Computed values

WC-type CCr (P$\bar{6}$m2, hexagonal), -1% (0001) biaxial strain
functional: PW91
calculated band gap: 0.00 eV

monoclinic tantalum vanadium oxide (Ta$_3$VO$_{10}$) (Pm, monoclinic)
functional: DFT-HSE06
calculated band gap: 2.91 eV

tetragonal strontium ruthenium arsenide (SrRu$_2$As$_2$) (I4/mmm, tetragonal)
functional: optB88-vdW
calculated band gap: 0.00 eV
expt.: band gap 0 eV (a metal, no gap)

orthorhombic ordered In$_{0.5}$Ga$_{0.5}$Se (I222, orthorhombic)
functional: DFT-PBEsol
calculated band gap: 0.00 eV

monoclinic yttrium gallium aluminum nitride (YGaAlN$_3$) (Cm, monoclinic), uniaxial strain ε = +0.75% along [001]
functional: HSE06@PBE
calculated band gap: 3.78 eV

CoNi2Si6 (Immm), -1.5% biaxial strain in the (001) plane, other dimensions held
functional: DFT (LDA)
calculated band gap: 0.00 eV

trigonal CGeSn (P3m1, trigonal)
functional: DFT-r2SCAN
calculated band gap: 0.00 eV

WMoS2Se2, sheet, +1.5% biaxial strain in its plane
functional: DFT-PBEsol
calculated band gap: 1.46 eV

monoclinic Ge$_2$PdPt$_3$Si$_2$ (Pm, monoclinic), uniaxial strain ε = +0.8% along [001]
functional: MS2
calculated band gap: 0.00 eV

rhombohedral cobalt nickel silicide (Co$_3$NiSi$_4$) (R3, rhombohedral), +1.5% (0001) biaxial strain
functional: WC
calculated band gap: 0.00 eV

tetragonal ordered Ge$_{0.5}$Sn$_{0.5}$S (P4mm, tetragonal), under 4 GPa pressure
functional: PBE+D2
calculated band gap: 0.00 eV

hexagonal chromium silicide (CrSi$_2$) (P6$_4$22, hexagonal)
functional: DFT-r2SCAN
calculated band gap: 0.57 eV
expt.: band gap 0.35 eV

tetragonal lithium indium oxide (LiInO$_2$) (P4/nmm, tetragonal)
functional: DFT (LDA)
calculated band gap: 1.18 eV
expt.: LiInO2 (I41/amd): optical gap 4.0 eV (from a Tauc plot, at an unstated temperature, by diffuse reflectance, on a powder)

tetragonal strontium zirconium titanium oxide (Sr$_2$ZrTiO$_6$) (I4/m, tetragonal)
functional: DFT (LDA)
calculated band gap: 2.67 eV

hexagonal silver iodide (AgI) (P6$_3$mc, hexagonal), initial structure: P63mc
functional: PBE+D3(BJ)
calculated band gap: 1.45 eV
expt.: AgI (phase not stated): band gap 2.8 eV (298 K)

rhombohedral ordered CdSe$_{0.5}$Te$_{0.5}$ (R$\bar{3}$m, rhombohedral), with the lattice vectors of Sn$_2$SeTe
functional: DFT (LDA)
calculated band gap: 0.00 eV